Simulation summary

Compound  Space group  Case  expt.  Theory  Remark  Result
MnFe2Al  I4/mmm  -  MnFe2Al (Fm-3m): saturation moment per atom = 0.395 μB (magnetization)  TASK  -  net magnetic moment μ 0.96 μB per atom
Ag2SnCl6  No. 148  -  -  rev-vdW-DF2  -  electron effective mass m* 0.53 m₀
Sc4RhCu3  P4/mmm  -  -  MACE-MPA-0 (machine-learned potential)  -  lowest Γ-point phonon frequency excluding acoustic modes (imaginary reported as negative) 67.53 cm-1
ZnTi4In5  No. 123  -  -  LDA  -  average DOS within approximately ±0.2 eV of the Fermi level 0.861 states/eV per atom
InGaBi2  R3m  -  -  r2SCAN  -  volumetric mass density 7.082 g cm⁻³; mean nearest-neighbour distance 2.811 Å; length of lattice vector a 4.639 Å; lattice parameter c 90.96 Å; ⟨dNN⟩ (Bi site, 4-fold coordination) 2.843 Å
Cu3In4  No. 12  -  -  PBEsol  -  average DOS within approximately ±0.2 eV of the Fermi level 0.373 states/eV per atom
V2SnO6  P-31m  spins alternating (11-20) planes  -  PBEsol  -  net magnetic moment μ 0.00 μB per atom
L12 FePd3  No. 221  at p = 5 GPa  -  r2SCAN  -  atomic volume 14.0 Å³/atom
BaHfAsPO8  No. 8  biaxially strained by +0.8% in the (100) plane  -  mBJ  doubtful  electron effective mass m* 1.44 m₀
Ba2SbGeAs  No. 11  using the Ba2SbSnAs cell parameters  -  r2SCAN  -  mean nearest-neighbour distance 2.845 Å; ⟨dNN⟩ (Ge site, 3-fold coordination) 2.724 Å
Cd2Zn3Se5  No. 119  biaxially strained by +3.6% in the (001) plane  -  PBEsol  -  atomic volume 25.1 Å³/atom
Ru2Si  Fm-3m  -  -  PBEsol  -  atomic volume 14.4 Å³/atom
uranium digermanide (UGe2)  No. 65  -  ordered moment = 1.4 μB (orthorhombic, for U, quoted from earlier experiment)  PBEsol  -  average DOS within approximately ±0.2 eV of the Fermi level 1.677 states/eV per atom; degree of spin polarisation around EF 55.22 %; maximum site-projected spin moment 1.363 Bohr magnetons
Y4AuZn  P4/mmm  -1.2% biaxial strain in the (001) plane  -  r2SCAN  -  ε⊥ (normal to the (001) plane) 1.132 %
VRh7  No. 187  -  -  SevenNet-l3i5 (machine-learned potential)  -  formation energy per atom -0.20 eV atom⁻¹
PtNi7Si8  No. 8  -  -  PET-OMat-S (machine-learned potential)  -  lowest Γ-point phonon frequency excluding acoustic modes (imaginary reported as negative) 78.67 cm-1